C14H6Dy2K2O18 (P-1): calculated and measured properties

Volume. Experiment gives 11.81 Å³/atom (293 K, diffraction). Calculations give 11.36 Å³/atom with r²SCAN+rVV10.